Ba2Ce2Th3O11 (space group R-3m) by the free ion's multiplets → effective magnetic moment of the free f ion at 300 K 2.6 μ_B
NaNO2 (sodium nitrite) (space group Imm2) by r2SCAN+rVV10 → B0 33 GPa [lab value: bulk modulus = 21.9 GPa (single crystal, X-ray diffraction in a diamond anvil cell)]
CoPS (cobalt phosphosulphide) (space group Pmn2_1) by DFT-HSE06 → calculated band gap 1.16 eV [lab value: CoPS (pyrite-type derivative, tetragonal): band gap = 0.4 eV (298 K)]
RbCuSe (space group Pmma) by DFT-HSE06 → calculated minimum vertical gap between the valence and conduction bands 2.43 eV
CsNpO4 (space group P4/mmm) by DFT-r2SCAN → calculated minimum vertical gap between the valence and conduction bands 1.12 eV
K2PtP2 (space group Cmcm) by DD-r2SCANH with spin-orbit coupling → offset of the lowest direct gap above the band gap computed with DD-r²SCANH 0.09 eV
CrNbI6 (space group P-31m) by r2SCAN+rVV10 → mass density 5.17 g/cm3, energy above the lowest-energy combination of other phases 63 meV per atom, cohesive energy per atom 2.98 eV/atom
Ba2PbTeO6 (space group R-3) by DFT-HSE06 → enthalpy of formation -1.92 eV/atom
antifluorite diiridium phosphide by DFT-PBE → B0 279 GPa [lab value: bulk modulus = 306 GPa (cubic anti-fluorite (CaF2-type), 300 K, synchrotron powder XRD in diamond anvil cell)]
RbLiBeF4 (space group P6_3) by DFT-r2SCAN → mass density 2.93 g/cm3, energy above the lowest-energy combination of other phases -5 meV per atom, cohesive energy per atom 4.71 eV/atom
CsRhO2 (space group P6_3/mmc) by r2SCAN+rVV10 → enthalpy of formation -1.14 eV/atom
LiNdO2 (space group P2_1/c) by DFT-r2SCAN → mass density 6.15 g/cm3, energy above the lowest-energy combination of other phases -9 meV per atom